At the vdW-DF3-opt2 level, orthorhombic Mg-La-Zn-Hg compound Mg₂LaZnHg (Cmcm, #63) shows an enthalpy of formation of -0.32 eV/atom.
At the PBEsol+DMFT level, orthorhombic RhGeO₄ (Cmmm, #65) (+1% [010] uniaxial strain) shows a largest screened d-shell local moment in the paramagnetic phase of 0.409 μ_B, a largest instantaneous d-shell magnetic moment of 1.358 μ_B and a quasiparticle mass enhancement factor m*/m_b of 1.565.
At the HISS level, rhombohedral BiGa₃S₂Te₄ (R3m, #160) shows a calculated E_gap of 0.00 eV.
According to MACE-MPA-0 (machine-learned potential), tetragonal Pt-Pd-Li-Cu compound Pt₄Pd₆LiCu (I4/mmm, #139) has a lowest zone-centre optic mode frequency (negative when imaginary) of 57.68 1/cm.
According to DFT-r2SCAN, cubic titanium selenide TiSe₂ (Fd3̄m, #227) has an enthalpy of formation of -1.29 eV/atom.
According to SevenNet-l3i5+D3(BJ) (machine-learned potential), triclinic SeS₂ (P1, #1) (remark: without LO-TO splitting) has a highest phonon wavenumber at q = 0 (without LO–TO splitting) of 461 1/cm.
According to PET-MAD-S 1.6 (machine-learned potential), orthorhombic Cd₂HgSTe₂ (Imm2, #44) has a polycrystalline shear modulus in the Voigt-Reuss-Hill approximation of 8.11 GPa, a VRH-averaged elastic modulus E of 22.89 GPa, a ν_H of 0.411, a polycrystalline longitudinal sound velocity of 2.943 km s⁻¹, a transverse wave speed c_T in a polycrystalline solid of 1.145 km s⁻¹ and a Debye temperature derived from elastic moduli of 121.9 K.
According to DFT-r2SCAN, MgHg2Zn5Te8 (P3m1) has a lowest zone-centre optic mode frequency (negative when imaginary) of 15.84 1/cm, an isotropic average of the lattice thermal conductivity tensor at 300 K of 2.179 W m⁻¹ K⁻¹, an in-plane (⊥ c) lattice thermal conductivity at 300 K of 2.675 W m⁻¹ K⁻¹, a lattice contribution to the c-axis thermal conductivity at 300 K of 1.185 W m⁻¹ K⁻¹ and an average lattice thermal conductivity of the isotopically pure crystal at 300 K of 2.232 W m⁻¹ K⁻¹.
According to DFT-PBEsol, tetragonal Ti-Au compound Ti₃Au (P4/mmm, #123) has an enthalpy of formation of -0.26 eV/atom.
At the vdW-DF-cx level, tetragonal strontium ruthenium gallium arsenide SrRu₂GaAs (I4mm, #107) shows a volume of 19.1 A^3/atom.
At the MGGAC level, tetragonal magnesium silver tin sulfide MgAg₂SnS₄ (P4̄2m, #111) shows an electron effective mass m* of 0.25 m_0.
According to DFT (LDA), trigonal SiC (P3m1, #156) has a lowest zone-centre optic mode frequency (negative when imaginary) of 165.2 1/cm.
At the WC level, orthorhombic titanium tungsten nitride Ti₃WN₂ (Imm2, #44) (remark: doubtful: the average over energy may be far from the value at the Fermi level itself, and can even change the other way) shows a DOS near E_F (about ±0.2 eV) of 0.674 states/eV per atom.
According to DFT-HSE06, rhombohedral magnesium cadmium zinc oxide MgCd₂Zn₂O₅ (R3m, #160) has a volume of 13.6 A^3/atom.
At the HISS level, Mg3HfZr5N3 (Cm) (remark: doubtful) shows a ΔE_mix vs. C2/m MgZr₂N and C2/m MgHf₂N of -1.459 meV per atom.
According to r2SCAN+SOC, tetragonal zirconium germanide Zr₂Ge (I4/mcm, #140) has a volume of 20.0 A^3/atom.
At the AM05 level, trigonal vanadium tantalum niobium carbide VTa₃Nb₂C₆ (P3m1, #156) shows a DOS near E_F (about ±0.4 eV) of 0.366 states/eV per atom.
At the PET-OMat-S (machine-learned potential) level, hexagonal Ta-Rh-Fe compound TaRhFe (P6₃/mmc, #194) shows a polycrystalline shear modulus in the Voigt-Reuss-Hill approximation of 98.61 GPa, a VRH-averaged elastic modulus E of 258.6 GPa, a single-crystal elastic constant C11 of 395.4 GPa, a single-crystal elastic constant C12 of 193.1 GPa, a single-crystal elastic constant C13 of 105.5 GPa and a single-crystal elastic constant C33 of 454.2 GPa.
At the DFT (LDA) level, YLuZrP3 (Cmcm) shows a DOS near E_F (about ±0.4 eV) of 0.280 states/eV per atom.
According to DFT-r2SCAN, orthorhombic yttrium indium bismuth oxide Y₂InBiO₇ (Ama2, #40) (remark: doubtful) has a direction-averaged hole mass m_h (harmonic mean) of 2.036 m_0.
At the SevenNet-l3i5 (machine-learned potential) level, orthorhombic Sr-Zn-Pd compound SrZnPd₄ (Cmmm, #65) (remark: doubtful: the cell and its end members may not have kept one structure) shows a ΔE_mix vs. P6/mmm SrZn₅ and P6/mmm SrPd₅ of -204.5 meV per atom.
At the DFT-PBEsol level, tetragonal Zr-Ir-Zn compound ZrIr₂Zn (P4/mmm, #123) shows a DOS near E_F (about ±0.2 eV) of 0.224 states/eV per atom, an average Fermi velocity of 5.766 10⁵ m/s, a polycrystalline shear modulus in the Voigt-Reuss-Hill approximation of 86.09 GPa, a VRH-averaged elastic modulus E of 229.1 GPa, a single-crystal elastic constant C11 of 301.4 GPa and a single-crystal elastic constant C12 of 176.2 GPa.
At the rVV10 level, monoclinic Hf-Cr-Mn-Fe compound Hf₂CrMn₂Fe (C2/m, #12) (remark: doubtful) shows a DOS near E_F (about ±0.2 eV) of 0.855 states/eV per atom, a DOS spin polarization near E_F of 17.57 % and a maximum local spin moment of 1.575 μ_B.
According to PBEsol+D3(BJ), rhombohedral Mg₂Zn₂S₃Te (R3m, #160) ((0001)-plane biaxial strain: +1.5%, cell clamped out of plane) has a calculated minimum direct band gap of 0.247 eV.
At the DFT-PBEsol level, hexagonal tungsten hydride WH (P6₃/mmc, #194) (biaxial ε_∥ = -1.5%, (0001) plane) shows a lowest zone-centre optic mode frequency (negative when imaginary) of 147.5 1/cm.
According to DFT-PBEsol, monoclinic rubidium barium tin telluride Rb₂BaSn₂Te₄ (C2/m, #12) has an enthalpy of formation of -0.87 eV/atom.
At the DFT-r2SCAN level, rhombohedral Rh-Cu compound Rh₂Cu₃ (R3̄m, #166) (biaxial ε_∥ = +1%, (0001) plane) shows a cell length a of 2.657 angstrom, a cell parameter along the c axis of 31.23 angstrom, a mass density of 10.35 g/cm3, a mean nearest-neighbour distance of 2.554 angstrom, a shortest bond length from Rh to its first coordination sphere of 2.623 angstrom and a maximum first-shell Rh–neighbour separation r_max of 2.669 angstrom.
At the DFT-PBEsol level, rhombohedral CdZn₄Se₄Te (R3m, #160) (biaxial ε_∥ = +0.8%, (112̄0) plane) shows a lowest zone-centre optic mode frequency (negative when imaginary) of 25.36 1/cm.
At the DFT-r2SCAN level, Sn2GeSTe2 (P3m1) (at 4 GPa) shows a change in cell volume of -9.459 %.
At the r2SCAN+D3(BJ)-ATM level, orthorhombic calcium magnesium oxide CaMgO₂ (Pmmn, #59) shows a static dielectric constant ε_0 of 23.2.
At the DFT-PBEsol level, trigonal Ti₃WC₂As₂ (P3m1, #156) (remark: doubtful) shows a 300 K lattice-scattering resistivity in the basal plane of 32.14 micro-ohm cm, a c-axis resistivity due to electron-phonon scattering at 300 K of 30.02 micro-ohm cm, a λ_ep of 0.140 and an electron mean free path at 300 K of 13.77 nm.
According to DFT-r2SCAN, trigonal zinc titanium oxide Zn₂TiO₄ (P3̄m1, #164) has a volume of 11.4 A^3/atom. In the lab, Zn2TiO4 (P4322) shows a volume of 10.81 Å³/atom (diffraction).